- MgPd4H4 [I4/m], (121) surface: DFT (r2SCAN) work function 4.82 eV
- Sr4V4O11 [C2/m]: hybrid DFT (HSE06) cell volume per atom 12.3 Å³ per atom
- Cd3MnS4 [P-43m]: hybrid DFT (HSE06) cell volume per atom 24.7 Å³ per atom
- MgZr6O12 [R-3]: DFT (r2SCAN) formation energy per atom -3.51 eV atom⁻¹
- Sb2TeSe2 [R3m]: diffusion Monte Carlo on cohesion (with LDA's fixed nodes) atomisation energy per atom calculated with diffusion QMC 2.81 eV atom⁻¹
- RuIr [P-6m2]: DFT (r2SCAN) magnetic moment 0.00 μB/atom
- Zr2PbC [P63/mmc], compare: elements: DFT-PBEsol V_PBEsol 18.17 Å³ per atom, PBEsol formation energy -0.762 eV atom⁻¹
- BaCaF4 [Cmc2_1]: AFQMC on cohesion (with the RPA's size correction) AFQMC cohesive energy 5.322 eV atom⁻¹, correlation fraction of the cohesive energy (E_coh^corr/E_coh) 24 %
- HfVSi [P4/nmm]: DFT (r2SCAN) shear modulus μ 80 GPa, Young's modulus E 207 GPa
- monoclinic GaAlO3 [C2/m]: DFT (r2SCAN) crystallographic density D_x 4.89 g/cm^3, E_compound − E_competing phases 2 meV atom⁻¹, atomization energy per atom 5.69 eV atom⁻¹
- InAlN2(100) surface [Pmc2_1]: DFT (r2SCAN) specific surface energy 1.85 J m-2
- MgAl2S4 [I-4]: r2SCAN+rVV10, quasi-harmonic to first order average Grüneisen parameter at 300 K (r2SCAN) 0.55, r2SCAN thermal pressure coefficient at 300 K 0.87 MPa/K
- Y2Si3O3N4(201) surface [P-42_1m]: DFT (r2SCAN) specific surface energy 1.80 J m-2
- TiPt2(015) surface [Immm]: DFT (r2SCAN) specific surface energy 2.10 J m-2
- SrIr2In5 [Immm]: DFT (r2SCAN) shear modulus μ 28 GPa, Young's modulus E 74 GPa
- KMgP [P63/mmc], (0001) surface: DFT (r2SCAN) (remark: may be polar) specific surface energy 0.73 J m-2
- δ-TaN [Fm-3m], double counting: following, bands: r2scan, kelvin: 600: r2SCAN+DMFT at 600 K minimum of the magnetic-ion character at the VBM and at the CBM (DMFT, 0 if gapless or if the gap is set by a wide band) 0.00 %
- La2RuN3 [Immm]: DFT (r2SCAN) maximum local magnetic moment 0.99 μB, magnetisation μ_0M 0.00 T, absolute value of the spin polarization at E_F 0.00 %, E(lowest non-FM order) − E(FM) -85 meV per magnetic atom
- YCo2GaC [Cmcm]: DFT (r2SCAN) formation energy per atom -0.34 eV atom⁻¹
- DyThNi4 [Pmmm]: DFT (r2SCAN) formation energy per atom -0.37 eV atom⁻¹
- RbGe3As3 [Pnma]: HSE06, with r2SCAN's spin-orbit correction theoretical energy gap of the cell's light-absorbing material 1.47 eV
- Zr15VO32 [P1]: r2SCAN+U shear modulus μ 87 GPa, Young's modulus E 228 GPa
- MgGa2SnN4 [I-42m]: DFT (r2SCAN) theoretical energy band gap 1.65 eV
- Ge5Si11 [P1]: DFT (r2SCAN) formation energy per atom 0.01 eV atom⁻¹
- ZnBe3O4 [I-42m]: hybrid DFT (HSE06) theoretical E_g (direct) 6.37 eV
- GdScO3 [Pnma]: hybrid DFT (HSE06) theoretical E_g (direct) 6.18 eV
- K2HgSiTe4 [I-42m]: derived from DFT (r2SCAN) r2SCAN mean-field band gap underlying one-shot GW 0.99 eV
- Y4GeS3 [R-3m]: DFT-PBEsol crystallographic density D_x 5.08 g/cm^3, E_compound − E_competing phases 57 meV atom⁻¹, density of states at the Fermi energy 0.29 per eV per atom
- Ba2OTe [P4/nmm]: hybrid DFT (HSE06) theoretical E_g (direct) 1.61 eV [experimental value: optical gap 2.93 eV (for light polarised perpendicular to c, at an unstated temperature, by optical absorption, on a thin flake of a single crystal)]
- O3-NaVO2: DFT (r2SCAN) (remark: the magnetic order is undecided) magnetic moment 0.00 μB/atom
- Pt3In2(0001) surface [P6_3/mmc]: DFT (r2SCAN) specific surface energy 1.05 J m-2
- Ba3NiTa2O9 [P-3m1]: hybrid DFT (HSE06) theoretical energy band gap 5.00 eV